We ran SevenNet-l3i5 (machine-learned potential) on Cl2 Na4 O1 (I4/mmm, No. 139) and found that its ΔEf is -1.58 eV per atom.
Measurements on LaLuO3 (perovskite, Pnma) find a static permittivity of 22 (single crystal). We ran r2SCAN+D3(BJ)-ATM on lanthanum lutetium oxide (Pmn21, No. 31) and found that its total (electronic + ionic) dielectric constant is 27.5.
When Cl5 Rb2 Sc1 (P4/mmm, No. 123) is calculated with DFT-r2SCAN (remark: doubtful), the average electron effective mass is 2.68 m₀.
We ran RPA@r2SCAN on Al1 Zr2 (I4/mcm, No. 140) and found that its ΔEf is -0.34 eV per atom.
We ran DFT (LDA) on H1 I1 S1 Ti1 (R3m, No. 160) and found that its atomic volume is 16.3 Å^3/atom.
We ran PET-MAD-S 1.6 (machine-learned potential) on Mo2 P1 Si1 (Pmn21, No. 31) and found that its ΔEf is -0.44 eV per atom.
In experiments on unstrained Si3N4 (P63/m), the highest zone-centre phonon is 1047 cm⁻¹ (Raman). When γ-silicon nitride (+1.6% uniaxial deformation along [001]) is calculated with DFT-PBEsol (remark: without LO-TO splitting), the ω_max(Γ) is 945 1/cm.
We ran SevenNet-0 (machine-learned potential) on V3TaN (Pm-3m) and found that its ΔEf is -0.50 eV per atom.
When Ag1 Ba1 F1 Se1 (P4/nmm, No. 129) (+2% uniaxial deformation along [100]) is calculated with DFT-PBEsol, the atomic volume is 21.6 Å^3/atom.
When Cd1 Se3 Zn2 (I212121, No. 24) is calculated with DFT-HSE06, the calculated band-gap energy is 1.21 eV.
We ran DFT-r2SCAN on HgBe3S2Se2 (Pmm2) (-1.6% biaxial strain in the (001) plane) and found that its atomic volume is 18.0 Å^3/atom.
We ran SevenNet-l3i5 (machine-learned potential) on Ga4 O4 Si1 (I-4, No. 82) and found that its ΔEf is -1.13 eV per atom.
We ran PBEsol+D3(BJ) on CsRb2MgBr5 (Immm) and found that its relative permittivity εr (electronic contribution, averaged over directions) is 2.831 and its static refractive index n(0) averaged over directions is 1.683.
We ran WC on Au1 Pt2 Zn5 (I4/mmm, No. 139) (remark: doubtful: it includes the strain energy of another functional's geometry) and found that its ΔEf is -0.37 eV per atom.
We ran DFT-HSE06 on Ca1 Ga1 Zn3 (I4mm, No. 107) and found that its near-Fermi-level density of states (DOS, window half-width ≈ 0.2 eV) is 0.322 states/eV per atom.
When aluminum orthovanadate (Cmcm, No. 63) is calculated with DFT-r2SCAN (remark: doubtful), the average electron effective mass is 2.39 m₀.